Calculated properties

According to DFT (PBEsol), tetragonal Ba4SbAsBr2 (#119) has a formation energy per atom of -1.61 eV per atom. According to TASK, cubic BiScPb2O6 (#225) (remark: doubtful) has a hole effective mass (harmonic mean over directions) of 1.520 mₑ. According to AM05, hexagonal WO3 (P6/mmm) (+3.38% shear strain between [1-100] and [0001]) (remark: doubtful) has a hole effective mass (harmonic mean over directions) of 1.822 mₑ. At the HSE06+D3(BJ) level, monoclinic TiAsS4 (#10) shows a calculated Eg of 0.00 eV. In experiments on HgS (cinnabar, P3121), the bulk modulus is 19.4 GPa (powder, compressibility data). At the r2SCAN meta-GGA level, rhombohedral HgS (#160) shows a bulk elastic modulus of 58 GPa. At the SCAN level, tetragonal PbZrBa2O6 (#123) shows a Voigt–Reuss–Hill shear modulus of 86.46 GPa, a modulus of elasticity (Hill average) of 216.6 GPa, a second-order elastic constant C11 of 283.1 GPa, a second-order elastic constant C12 of 78.29 GPa and a second-order elastic constant C13 of 79.19 GPa. According to PET-OMat-S (machine-learned potential), rhombohedral ZnPt4Ta2Mg (#166) (remark: without LO-TO splitting) has a top zone-centre optical mode of 312 cm^-1. At the DFT (PBEsol) level, Y2TeS (R3m) shows a calculated Eg of 0.00 eV. At the DFT (PBEsol) level, cubic TlIrNbLi (#216) (in the LiNbIrAl lattice) shows a second-order elastic constant C44 of 125.7 GPa, a ν_VRH of 0.360, an isotropic aggregate VP of 5.136 km s⁻¹, a vt (polycrystal) of 2.405 km s⁻¹ and an elastic Debye temperature θD of 332.1 K. At the LDA (VWN) level, MgCu2-type Ni2Sc (at 5 gigapascals) shows a D(E) averaged from about 0.2 eV below to about 0.2 eV above EF of 0.693 states/eV per atom. At the HISS level, orthorhombic CuIrO4 (#65) (remark: doubtful) shows a mean atomic volume of 9.9 Å3/atom. According to r2SCAN meta-GGA, orthorhombic W2NbTa (#47) (under biaxial strain of +3% in the (001) plane, other dimensions fixed) has a D(E) averaged from about 0.2 eV below to about 0.2 eV above EF of 0.796 states/eV per atom, an average Fermi velocity of 5.986 10⁵ m/s, an E_strain of 47.16 meV atom⁻¹ and a mean in-plane stress (negative in compression) of 14.26 GPa. At the DFT (PBEsol) level, rhombohedral Tl3AsSe3 (#160) (+2.25% [1-100] uniaxial strain, lateral dimensions fixed) shows an E_strain of 0.906 meV atom⁻¹ and a stress along the uniaxial loading direction (positive for tension) of 0.548 GPa. According to SevenNet-l3i5 (machine-learned potential), tetragonal AgMn2Hf3 (#123) has a formation energy per atom of -0.16 eV per atom. According to HSE06 hybrid DFT, monoclinic AlGaY2N4 (#12) (uniaxially strained by +1% along [010]) has a lattice parameter along the a axis of 10.42 angstrom, a b lattice parameter of 3.268 angstrom, a cell parameter along the c axis of 5.557 angstrom, a ρ of 5.912 g/cm^3, an average nearest-neighbor distance ⟨dNN⟩ of 2.183 angstrom and a shortest N–neighbor distance in the first coordination shell of 2.106 angstrom. When unstrained SrZnF4 (I41/a) is measured, the refractive index is 1.455 (at 589 nm). According to HSE06+BSE, SrZnF4 (I41/a) (+1% biaxial strain in the (100) plane) has a binding energy Eb of the lowest-energy direct exciton of 1.664 eV, an energy of the first bright exciton of 5.903 eV, an absorption edge at α = 10 μm⁻¹ of 5.765 eV, a power reflection coefficient at 589 nm of 4.212 % and a refractive index at 589 nm of 1.516. According to HSE06 hybrid DFT, Gd4BiSbO4 (P4/mmm) has a mean atomic volume of 20.6 Å3/atom. According to GAM, trigonal NiIr2Si2 (#156) has a D(E) averaged from about 0.2 eV below to about 0.2 eV above EF of 0.752 states/eV per atom. At the DFT (PBEsol) level, rhombohedral Mg7S3Te4 (#160) shows a hole effective mass (harmonic mean over directions) of 0.504 mₑ. At the PET-OMat-S (machine-learned potential) level, monoclinic Hf3IrCoSi4 (#8) shows a formation energy per atom of -0.77 eV per atom. According to WC, monoclinic Al2Cd2SiGeO8F2 (#5) (uniaxially strained by -2.4% along [010]) has a calculated Eg of 2.62 eV. At the mBEEF level, tetragonal Ru3MnTi2 (#123) shows a magnetic moment per atom of 0.60 μB/atom. At the DFT-LDA level, monoclinic Mo2NbO8 (#12) shows a D(E) averaged from about 0.4 eV below to about 0.4 eV above EF of 0.228 states/eV per atom. At the vdW-DF-cx level, tetragonal WNiSr2O6 (#87) shows a magnetic moment per atom of 0.20 μB/atom. According to r2SCAN meta-GGA, beta-O ((0001) biaxial strain, ε = +2%) has a maximum local spin moment of 0.653 Bohr magnetons. According to DFT-LDA, monoclinic HgSnPb2Te4 (#10) has a D(E) averaged from about 0.2 eV below to about 0.2 eV above EF of 0.267 states/eV per atom. At the GLLB-SC level, monoclinic ZnHgMg2Te4 (#6) shows a calculated Eg of 1.29 eV. According to DFT-LDA, orthorhombic Al2InAs3 (#44) (+2% [001] uniaxial strain, lateral dimensions fixed) has a hole effective mass (harmonic mean over directions) of 0.160 mₑ, an E_strain of 3.021 meV atom⁻¹ and a stress along the uniaxial loading direction (positive for tension) of 2.011 GPa. According to PET-OMat-S (machine-learned potential), tetragonal GaCo4Fe3 (#123) has a formation energy per atom of -0.13 eV per atom. Experimentally, SrTiO3 (Pm-3m) has a volume of 11.91 Å³/atom (diffraction). According to r2SCAN meta-GGA, SrTiO3 (R-3c) has a mean atomic volume of 11.9 Å3/atom. According to PET-OMAD-S (machine-learned potential), orthorhombic Pb3Mg2S4Se (#44) (remark: without LO-TO splitting) has a top zone-centre optical mode of 321 cm^-1. According to DD-r²SCANH, anti-K2NiF4-type Ca4As2O ((100) biaxial strain, ε = -0.75%) has a calculated lowest direct bandgap of 2.429 eV.